Simulation summary

Task: estimate the rVV10 result for HfNbN₂ (P4/mmm).
Answer: N(E) within ~0.2 eV of EF 0.464 states/eV per atom and average electron speed at the Fermi level 7.979 10⁵ m/s

Q: What does WC give for NiCuAl (F-43m)?
A: The N(E) within ~0.2 eV of EF is 0.532 states/eV per atom and the average electron speed at the Fermi level is 7.169 10⁵ m/s.

Q: What does PBEsol+D3(BJ)-ATM give for Sr₂RuNbO₆ (I4/m) (-1.5% biaxial strain in the (001) plane)?
A: The N(E) within ~0.2 eV of EF is 0.324 states/eV per atom, the spin polarization around the Fermi energy is -74.37 %, the largest atomic spin magnetic moment is 0.561 μB, the strain-induced change in total energy is 5.840 meV atom⁻¹ and the average in-plane stress (tensile positive) is -5.281 GPa.

Task: estimate the r2SCAN result for TaP (P6̄m2).
Answer: N(E) within ~0.2 eV of EF 0.144 states/eV per atom

Q: What does PBEsol give for GaB₂N₂As (P3m1)?
A: The N(E) within ~0.2 eV of EF is 0.052 states/eV per atom.

Q: What does PBEsol give for Mn₃Al (I4/mmm)?
A: The N(E) within ~0.2 eV of EF is 0.967 states/eV per atom, the average electron speed at the Fermi level is 2.590 10⁵ m/s, the spin polarization around the Fermi energy is -47.51 % and the largest atomic spin magnetic moment is 2.389 μB.

Q: What does LDA give for TaVMo₂P₄ (Pmm2)?
A: The N(E) within ~0.2 eV of EF is 0.460 states/eV per atom.

Task: estimate the RPBE result for CuSn₄ (Ccce) (+2% biaxial strain in the (001) plane, other dimensions held) (remark: doubtful).
Answer: N(E) within ~0.2 eV of EF 0.471 states/eV per atom

Task: estimate the MS2 result for Sn₂GeGa (Cm).
Answer: N(E) within ~0.2 eV of EF 0.417 states/eV per atom and average electron speed at the Fermi level 9.513 10⁵ m/s

Q: What does PBE give for Ta₂Nb₂WB₅ (R3̄m)?
A: The N(E) within ~0.2 eV of EF is 0.258 states/eV per atom.

Q: What does r2SCAN give for AlB2-type TaB2 (P6/mmm) (on the lattice of MoB2)?
A: The N(E) within ~0.2 eV of EF is 0.306 states/eV per atom, the average electron speed at the Fermi level is 9.550 10⁵ m/s, the GH is 227.0 GPa, the Hill Young's modulus EH is 565.7 GPa, the elastic tensor component C11 is 733.3 GPa and the elastic tensor component C12 is 174.4 GPa.
In the lab, unstrained TaB2 (P6/mmm) shows a shear modulus of 228 GPa (powder) and a Young's modulus of 551 GPa (powder).

Task: estimate the revTPSS result for Al₂AsN (Cm) (-0.5% biaxial strain in the (010) plane).
Answer: N(E) within ~0.2 eV of EF 0.026 states/eV per atom

Task: estimate the PBEsol result for PtNi₃Ge₂Si₂ (Pm) (+3.6% biaxial strain in the (100) plane).
Answer: N(E) within ~0.2 eV of EF 0.376 states/eV per atom, strain-induced change in total energy 20.85 meV atom⁻¹ and average in-plane stress (tensile positive) 5.849 GPa

Task: estimate the PBE result for LiMnS₂ (R3̄m) (-0.75% biaxial strain in the (10-10) plane) (remark: not the ground state).
Answer: N(E) within ~0.2 eV of EF 0.452 states/eV per atom, average electron speed at the Fermi level 3.369 10⁵ m/s, spin polarization around the Fermi energy 79.53 %, largest atomic spin magnetic moment 3.648 μB, strain-induced change in total energy 0.814 meV atom⁻¹ and average in-plane stress (tensile positive) -0.790 GPa

Task: estimate the WC result for SiTa (I4̄m2).
Answer: N(E) within ~0.2 eV of EF 0.528 states/eV per atom and average electron speed at the Fermi level 6.319 10⁵ m/s

Q: What does AM05 give for CuMg (Pm3̄m)?
A: The N(E) within ~0.2 eV of EF is 0.297 states/eV per atom and the average electron speed at the Fermi level is 11.64 10⁵ m/s.